First-principles data

ordered Sn<sub>0.1</sub>Si<sub>0.4</sub>Ge<sub>0.5</sub> [I-4], uniaxially strained by +1% along [001]
functional: DFT-PBEsol
mean atomic volume: 22.7 Å³/atom

N<sub>3</sub>NbTaZr [Amm2], uniaxially strained by -1.5% along [100]
functional: DFT-PBEsol
mean atomic volume: 10.8 Å³/atom

O<sub>6</sub>Pb<sub>2</sub>SnTi [Fm-3m], under 3 GPa pressure
functional: DFT-PBEsol
remark: without LO-TO splitting
highest phonon wavenumber at q = 0 (without LO–TO splitting): 820 cm^-1

ordered In<sub>0.75</sub>Al<sub>0.25</sub>P [Pm]
functional: HSE06@PBE
computed minimum vertical band gap: 1.897 eV
experiment: In0.75Al0.25P (alloy, P63mc): band gap 2.05 eV (nanostructure, 300 K, cathodoluminescence)

HfLi<sub>2</sub>O<sub>6</sub>W [R3]
functional: mBJ
computed minimum vertical band gap: 4.342 eV

Sc2In3AlN6 [Amm2], +3% uniaxial strain along [010]
functional: PET-MAD-S 1.6 (machine-learned potential)
mean atomic volume: 11.7 Å³/atom

Se<sub>4</sub>SnZr [P2/m]
functional: PBE+D3(BJ)
density ρ: 5.781 g/cc
average nearest-neighbour interatomic distance: 2.698 angstrom
cell parameter a: 5.972 angstrom
lattice parameter b: 3.773 angstrom
unit-cell edge length c: 6.708 angstrom
cell angle beta (conventional cell): 92.19 deg

ScN (scandium nitride) [P-6m2]
functional: HSEsol
computed minimum vertical band gap: 0.844 eV
experiment: ScN (rock-salt, Fm-3m): smallest direct gap 2.1 eV